| Crystal | Symmetry | Case | Functional | Remark | Result | experimental value |
|---|---|---|---|---|---|---|
| CsAsH | C2/m, no. 12 | (010) facet, 5.6 Å slab | HSE | - | ionization potential (IP) 2.00 eV | - |
| SnAs4S7 | Cm, no. 8 | - | GGA-PBEsol | - | electron effective mass 0.20 m_e | - |
| beta-yttrium pyrosilicate | C2/m, no. 12 | - | r²SCAN | - | a-axis lattice constant 6.884 angstrom; b lattice parameter 8.991 angstrom; c 4.733 angstrom | a = 6.875, b = 8.97, c = 4.721 Å (powder diffraction, on the paper's own axes) |
| RhCo | I41/amd | (101) surface, 13.0 Å film | HSE | doubtful | E_vac − EF 4.48 eV | - |
| Cd7HgS2Se6 | P3m1, no. 156 | neutral Cd vacancy (V(Cd)) (site 2 of 3), 32 atoms per supercell, pure elements as reference | r2SCAN+D3(BJ) | doubtful: it includes the strain energy of another functional's geometry | formation energy E_f 3.98 eV | - |
| Mo2S3Te | - | vanadium-for-Mo substitution (next to 4 S and 2 Te) in a sheet, 1/12 substitution | HSE | doubtful | ionization potential (IP) 6.31 eV | - |
| magnesium orthosilicate | Cmc21, no. 36 | Se-for-Mg substitution (Se(Mg)) (6-fold site), 1/20 substitution | HSE | - | substitution energy 8.50 eV | - |
| Ti4Pt4GeSi3 | I-42m, no. 121 | Pb-for-Si substitution (Pb(Si)) (site 2 of 2), 1/6 substitution | r²SCAN | - | substitution energy 1.66 eV | - |
| CsK4H5 | C2/m, no. 12 | - | r²SCAN | - | hole effective mass (harmonic mean over directions) 1.666 m_e | - |
| NaBa4B3N6 | Im-3m, no. 229 | neutral Ba self-interstitial (Ba(i)), 28-atom simulation cell | SCAN0 | - | calculated widest band gap in the vicinity of the Fermi level 1.561 eV; calculated gap between the highest occupied and lowest unoccupied levels 0.000 eV | - |
| Ta3W5 | P4/mmm | (110) surface, 9.0 Å film | HSE | - | E_vac − EF 4.81 eV | - |
| YInSn | P3m1, no. 156 | - | vdW-DF-cx | - | calculated band gap Eg 0.00 eV | - |
| TaCo | Cmcm, no. 63 | - | r²SCAN | - | a-axis lattice constant 4.968 angstrom; b lattice parameter 8.293 angstrom; c 8.079 angstrom; density ρ 14.36 g/cc; mean NN distance 2.527 angstrom; shortest interatomic distance d_min 2.381 angstrom | - |
| scandium niobate | Cmmm, no. 65 | - | B1WC | - | calculated band gap Eg 3.52 eV | ScNbO4 (monoclinic wolframite-type, P2/c): band gap 4.8 eV (powder, UV-vis diffuse reflectance) |
| tetragonal zinc orthotitanate | - | Mn-for-Zn substitution (Mn(Zn)) (4-fold site), 1/8 substitution | HSE | - | a-axis lattice constant 6.025 angstrom; c 8.426 angstrom; average distance from the impurity site to the 4 nearest atoms 2.033 angstrom; volume change per atom 0.963 % | - |
| NaLiInGaS4 | I-4, no. 82 | - | HSEsol | - | average volume per atom 22.9 Å3/atom | - |
| Y4SnTe4 | C2/m, no. 12 | - | HSE | - | mean density of states in a window of roughly ±0.4 eV centred on EF 0.071 states/eV per atom | - |
| AgBiSF2 | Cmcm, no. 63 | (100) facet, 7.6 Å slab | r²SCAN | - | surface energy γ 0.26 J m⁻² | - |
| CaPtSn | P-62m | (10-10) surface, 19.1 Å film | GGA-PBEsol | - | surface energy γ 1.04 J m⁻² | - |
| HfSn2Se6 | P-31m | sheet, 2 layers | LDA | - | ionization potential (IP) 6.19 eV | - |
| NaAu3TiTe4 | P-43m | - | PBEsol+U | - | B0 41 GPa | - |
| Sc6Zr2O | C2/m, no. 12 | (100) facet, 11.6 Å slab | SevenNet-0 (machine-learned potential) | - | surface energy γ 1.13 J m⁻² | - |
| Ba4SrZn5 | P4/mmm, no. 123 | (110) facet, 5.6 Å slab | GGA-PBEsol | - | surface energy γ 0.51 J m⁻² | - |
| CdHg6Te7 | P1, no. 1 | neutral Hg vacancy (V(Hg)) (site 2 of 6), 28-atom simulation cell | GGA-PBEsol | - | average outward movement of the atoms coordinating the defect site -0.306 angstrom; maximum host-atom displacement 0.350 angstrom | - |
| TiBi2 | Fddd | (100) surface, 5.7 Å film | rev-vdW-DF2 | - | mean density of states in a window of roughly ±0.2 eV centred on EF 0.689 states/eV per atom | - |
| Pt5PdCu6 | P2/m, no. 10 | Ag-for-Pt substitution (Ag(Pt)) (next to 8 Cu and 4 Pt), 1/10 substitution | HSE | - | mean density of states in a window of roughly ±0.4 eV centred on EF 0.400 states/eV per atom | - |
| Cd2Zn2S3Se | R3m, no. 160 | (11-20) facet, 8.0 Å slab | HISS | - | calculated band gap Eg 3.22 eV | - |
| SrCu2Se2 | P-3m1, no. 164 | - | MACE-MPA-0 (machine-learned potential) | - | ΔEf -0.85 eV atom⁻¹ | - |
| Hf2CoAu | P21/m, no. 11 | (010) facet, 6.2 Å slab | r²SCAN | - | mean NN distance 2.585 angstrom; film thickness measured between the outermost atomic centers 4.282 angstrom; shortest interatomic distance d_min 2.507 angstrom | - |
| Ta3NbPt8 | Immm, no. 71 | - | PET-OMat-S (machine-learned potential) | - | B0 236 GPa | - |
| potassium lanthanum sulfide | R-3m, no. 166 | Y-for-La substitution (Y(La)), 1/7 substitution | evGW@r2SCAN | - | calculated widest band gap in the vicinity of the Fermi level 5.202 eV; calculated gap between the highest occupied and lowest unoccupied levels 5.202 eV | KLaS2 (R-3m): band gap 3.82 eV (doped, band edge in photoluminescence excitation) |
| Mg2Cd2STe3 | Pm | As substituting for S, 1 in 4 | HSE | - | calculated gap between the highest occupied and lowest unoccupied levels 0.000 eV | - |